Simulation summary

Crystal; Space group; Case; Method; Remark; Result; experiment
orthorhombic Zr3Co3Zn2Hg intermetallic; Amm2, #38; -4.5% (001) biaxial strain, out-of-plane dimension fixed; r2SCAN; -; "average DOS within approximately ±0.4 eV of the Fermi level 0.645 states/eV per atom; spin polarization near EF -9.78 %; maximum local spin moment 1.403 Bohr magnetons"; -
trigonal Al3VC2P2; P-3m1, #164; lattice fixed to that of Ti3VC2P2; PBEsol; -; average DOS within approximately ±0.4 eV of the Fermi level 0.351 states/eV per atom; -
IrCr2SbO8; Cmmm; +1.5% uniaxial strain along [001], other dimensions held; r2SCAN; doubtful; "average DOS within approximately ±0.4 eV of the Fermi level 0.206 states/eV per atom; spin polarization near EF 82.67 %; maximum local spin moment 2.674 Bohr magnetons; strain energy 3.382 meV per atom; stress along the uniaxial loading direction (positive for tension) 7.331 GPa"; -
orthorhombic niobium tungsten chromium nitride (Nb4WCr3N4); Amm2, #38; uniaxial strain ε = +1% along [100]; r2SCAN; -; "average DOS within approximately ±0.4 eV of the Fermi level 0.354 states/eV per atom; strain energy 1.673 meV per atom; stress along the uniaxial loading direction (positive for tension) 4.576 GPa"; -
NiAg2Cu2Ir2; P1; P1 order with 68% unlike pairs; HSE06; -; average DOS within approximately ±0.4 eV of the Fermi level 0.551 states/eV per atom; -
hexagonal neptunium diboride; P6/mmm, #191; -; PBEsol; -; "average DOS within approximately ±0.4 eV of the Fermi level 1.021 states/eV per atom; Hill shear modulus 213.5 GPa; aggregate Young's modulus Y (VRH) 472.7 GPa; elastic stiffness c11 420.1 GPa; elastic stiffness c12 67.27 GPa; elastic stiffness c13 81.46 GPa"; -
orthorhombic copper cobalt sulfide (Cu2CoS3); Pmmn, #59; uniaxial strain ε = +0.5% along [001]; r2SCAN; -; average DOS within approximately ±0.4 eV of the Fermi level 0.587 states/eV per atom; -
triclinic ordered WSe1.5Te0.25S0.25; P1, #1; -; rev-vdW-DF2; -; average DOS within approximately ±0.4 eV of the Fermi level 0.254 states/eV per atom; -
tetragonal lanthanum manganese platinum germanide (LaMnPtGe2); I-4m2, #119; -; HSE06; -; "average DOS within approximately ±0.4 eV of the Fermi level 0.265 states/eV per atom; maximum local spin moment 4.154 Bohr magnetons"; -
hexagonal GaB2N3; P-6m2, #187; lattice fixed to that of AlB2N3; SCAN+rVV10; -; average DOS within approximately ±0.4 eV of the Fermi level 0.162 states/eV per atom; -
Sn2WMoSe8; P3m1; +2.25% shear strain between [0001] and [1-100]; r2SCAN+rVV10; -; average DOS within approximately ±0.4 eV of the Fermi level 0.233 states/eV per atom; -
hexagonal titanium niobium selenide (Ti3NbSe8); P-6m2, #187; -; HSE06+D3(BJ); -; average DOS within approximately ±0.4 eV of the Fermi level 0.258 states/eV per atom; -
trigonal TiRe3S4Se4; P3m1, #156; -; optB88-vdW+SOC; -; average DOS within approximately ±0.4 eV of the Fermi level 0.710 states/eV per atom; -
tetragonal magnesium iridium oxide (MgIr2O6); P4_2/mnm, #136; -; LAK; -; average DOS within approximately ±0.4 eV of the Fermi level 0.471 states/eV per atom; -
orthorhombic Ir6LiAl5 intermetallic; Cmmm, #65; uniaxial strain ε = +1.5% along [001]; r2SCAN+rVV10; -; average DOS within approximately ±0.4 eV of the Fermi level 0.185 states/eV per atom; -
HfFe6Ge6; P6/mmm; -; PBEsol; -; "average DOS within approximately ±0.4 eV of the Fermi level 0.980 states/eV per atom; spin polarization near EF -39.92 %; maximum local spin moment 1.333 Bohr magnetons"; ordered moment = 1.9 μB (for Fe, powder neutron diffraction at low temperature)
NpPd2Si2; I4/mmm; -; PBEsol; doubtful: the average over energy may be far from the value at the Fermi level itself, and can even change the other way; average DOS within approximately ±0.4 eV of the Fermi level 1.611 states/eV per atom; -
tetragonal Ni2CoCuIn8 intermetallic; P422, #89; lattice fixed to that of Ni2AgCuIn8; r2SCAN; -; "average DOS within approximately ±0.4 eV of the Fermi level 0.580 states/eV per atom; Hill shear modulus 18.93 GPa; aggregate Young's modulus Y (VRH) 51.31 GPa; elastic stiffness c11 96.64 GPa; elastic stiffness c12 48.21 GPa; elastic stiffness c13 46.08 GPa"; -
tetragonal barium vanadium nickel arsenide (BaVNiAs2); I-4m2, #119; moments aligned in the same direction; LDA; -; "average DOS within approximately ±0.4 eV of the Fermi level 0.625 states/eV per atom; spin polarization near EF 28.42 %; maximum local spin moment 0.921 Bohr magnetons"; -
Sc5BiSiSe3S2; Cm; -; optB88-vdW; -; average DOS within approximately ±0.4 eV of the Fermi level 0.369 states/eV per atom; -
hexagonal Ta2IrAl3 intermetallic; P6_3/mmc, #194; -; HSE06; -; average DOS within approximately ±0.4 eV of the Fermi level 0.392 states/eV per atom; -
tetragonal Hf6CuAuAl4 intermetallic; I4/mmm, #139; -; HSEsol; -; average DOS within approximately ±0.4 eV of the Fermi level 0.553 states/eV per atom; -
polydymite (trinickel tetrasulfide); -; -; WC; -; average DOS within approximately ±0.4 eV of the Fermi level 0.625 states/eV per atom; -
orthorhombic Ta5WRu6 intermetallic; Immm, #71; -; rev-vdW-DF2; -; average DOS within approximately ±0.4 eV of the Fermi level 0.541 states/eV per atom; -